Simulation summary

When ordered Rb1.5K0.5MgCl4 (P-3m1) is calculated with r2SCAN+rVV10, the nearest neighbours (Mg–Cl) is 2.27 Å, the nearest neighbours (K–Cl) is 2.91 Å and the nearest neighbours (Rb–Cl) is 3.09 Å.
We ran r²SCAN on CaBiTiO5 (P21/c) and found that its states at the Fermi level is 0.15 per eV per atom.
We ran r2SCAN+rVV10 on NaHgOsO4 (Cmcm) and found that its hole mass (along c) is 13 m_e.
When Mg2Ni2AuZn5 (P4/mbm) is calculated with r²SCAN, the plasma frequency is 5.53 eV, the rms Fermi velocity is 7.06 ×10⁵ m/s, the resistivity times mean free path is 12.2 ×10⁻¹⁶ Ω m², the lowest plasma frequency is 5.18 eV, the highest plasma frequency is 6.17 eV and the resistivity times mean free path along best axis is 11.2 ×10⁻¹⁶ Ω m².
When CsSbF6 (caesium hexafluoroantimonate) (R-3m) is calculated with r2SCAN+SOC, the valence spin splitting is 0.00 meV, the valence spin splitting coefficient α is 0.00 eV Å, the conduction spin splitting is 0.00 meV and the conduction spin splitting coefficient α is 0.00 eV Å.
We ran r2SCAN+rVV10 on Sr3Sb2O (Cmcm) and found that its colour CIELAB (L*) is 66, its colour CIELAB (a*) is -3, its colour CIELAB (b*) is 22 and its colour CIELAB (C*) is 23.
When Ba3Te2O9 (P63/mmc) is calculated with r2SCAN shifted to the HSE06 gap, the refractive index at long wavelengths is 1.88, the electronic permittivity is 3.55, the refractive index at 589 nm is 1.91, the birefringence at long wavelengths is 0.009, the birefringence at 589 nm is 0.009 and the Abbe number is 43.
When MgMnZrS4 (Imma) is calculated with r²SCAN, the electron mass (along b) is 0.39 m_e, the electron mass (along a) is 0.53 m_e and the electron mass (along c) is 2.5 m_e.
We ran r²SCAN on K3SrAc2O6 (C2/m) and found that its field gradient Vzz (Sr) is 6.43 ×10²¹ V/m², its field gradient's asymmetry (Sr) is 0.58, its quadrupole coupling size (Sr) is 47.4 MHz, its highest NQR line (Sr) is 7.68 MHz, its field gradient Vzz (Ac) is 45.9 ×10²¹ V/m² and its field gradient's asymmetry (Ac) is 0.32.
We ran r²SCAN on (O2)Zn2F5 (Cmmm) and found that its resistivity times mean free path along worst axis is 333 ×10⁻¹⁶ Ω m² and its spin polarisation of current is 97 %.
When Sr2Sc2Sb2S (I4/mmm) is calculated with r2SCAN+rVV10, the quadrupole coupling size (Sc) is 31.9 MHz, the highest NQR line (Sc) is 6.70 MHz, the field gradient Vzz (Sb) is -2.06 ×10²¹ V/m², the field gradient's asymmetry (Sb) is 0.00, the quadrupole coupling size (Sb) is 27.0 MHz and the highest NQR line (Sb) is 8.10 MHz.
When MnFeRuGe (F-43m) is calculated with r²SCAN, the interband ε2 (3 eV) is 21 and the interband ε2 (5 eV) is 9.0.
When Ba2PoF2 (I4/mmm) is calculated with r2SCAN+rVV10, the field gradient Vzz (F) is 0.107 ×10²¹ V/m² and the field gradient's asymmetry (F) is 0.00.
When TiMo2Ga2 (P4/mbm) is calculated with r²SCAN, the volume is 15.3 Å³/atom.
When C5H4Br13Cu5N (P-1) is calculated with r2SCAN+rVV10, the volume is 20.8 Å³/atom. When it is measured, the volume is 21.34 Å³/atom (295 K, diffraction).
When Ba3ThSe7 (Imm2) is calculated with r2SCAN+rVV10, the elastic constant (C44) is 20.9 GPa, the elastic constant (C55) is 19.1 GPa and the elastic constant (C66) is 16.2 GPa.